Al1 Ga1 N3 Sc1 [No. 15]; DFT (PBE); cell volume per atom 10 Å³ per atom
Mo2Ga [P63/mmc]; PET-MAD-S 1.6 (machine-learned potential); cell volume per atom 15 Å³ per atom
LaYPt4Ga4 [P4mm], +2% biaxial strain in the (001) plane; PET-OMat-S (machine-learned potential); cell volume per atom 19 Å³ per atom
N2 Pb1 Ti1 [No. 166], under an applied pressure of 2 GPa; PET-OMat-S (machine-learned potential); cell volume per atom 13 Å³ per atom
Al2 Ga1 N3 [No. 36]; CHGNet 0.3.0 (machine-learned potential); cell volume per atom 11 Å³ per atom
SnTiO4 [I41md]; rigid-ion Morse (force field); cell volume per atom 11 Å³ per atom
RuSi2 [Fm-3m]; CHGNet 0.3.0 (machine-learned potential); cell volume per atom 16 Å³ per atom
Co2 Fe1 Pd1 [No. 12]; EAM (force field); cell volume per atom 12 Å³ per atom
Al1 In5 N6 [No. 25]; GFN1-xTB (tight binding); cell volume per atom 16 Å³ per atom
Ge3 Ir4 Ni4 Si5 [No. 6]; DFT (r2SCAN); cell volume per atom 14 Å³ per atom
Hf3 O8 Zr1 [No. 115]; DFT (PBE); cell volume per atom 11 Å³ per atom
Ga1 P1 [No. 166]; GFN1-xTB (tight binding); cell volume per atom 24 Å³ per atom; vs measured: Ga1 P1 (F-43m): volume 20.24 Å³/atom (diffraction)